Simulation summary

GaNbO4 (C2/m) / r2SCAN+rVV10 / atomic volume 12.4 Å3/atom [experiment: GaNbO4 (C2): volume = 12.59 Å³/atom (diffraction)]
Ga2Se2S (Cm) / PET-MAD-S 1.6 (machine-learned potential) / atomic volume 26.3 Å3/atom
GaGeO3 (P-31m), -2.4% uniaxial strain along [11-20] / PBEsol / atomic volume 12.4 Å3/atom
InGaAl4N3P3 (Cm), -3% uniaxial strain along [100] / PBEsol / atomic volume 15.5 Å3/atom
MgScRh (P-62m) / r2SCAN / atomic volume 18.3 Å3/atom
Ba2Ir2RhAuB4 (C222) / r2SCAN / atomic volume 17.8 Å3/atom
CdInAsS (R3m), -1.5% uniaxial strain along [0001] / r2SCAN / atomic volume 26.9 Å3/atom
strontium orthogermanate (P2_1/c) / PET-MAD-S 1.6+D3(BJ) (machine-learned potential) / atomic volume 14.7 Å3/atom
MgHfSe3 (R-3) / PET-OMat-S (machine-learned potential) / atomic volume 24.3 Å3/atom
TiNbSe4 (P2/m), +1% biaxial strain in the (001) plane / rVV10 / atomic volume 22.9 Å3/atom
Mg3ZnO4 (Pmmm), -2% uniaxial strain along [010] / rigid-ion Morse (force field) / atomic volume 9.3 Å3/atom
Ba2PbV6O18 (C222) / MACE-MPA-0 (machine-learned potential) / atomic volume 16.3 Å3/atom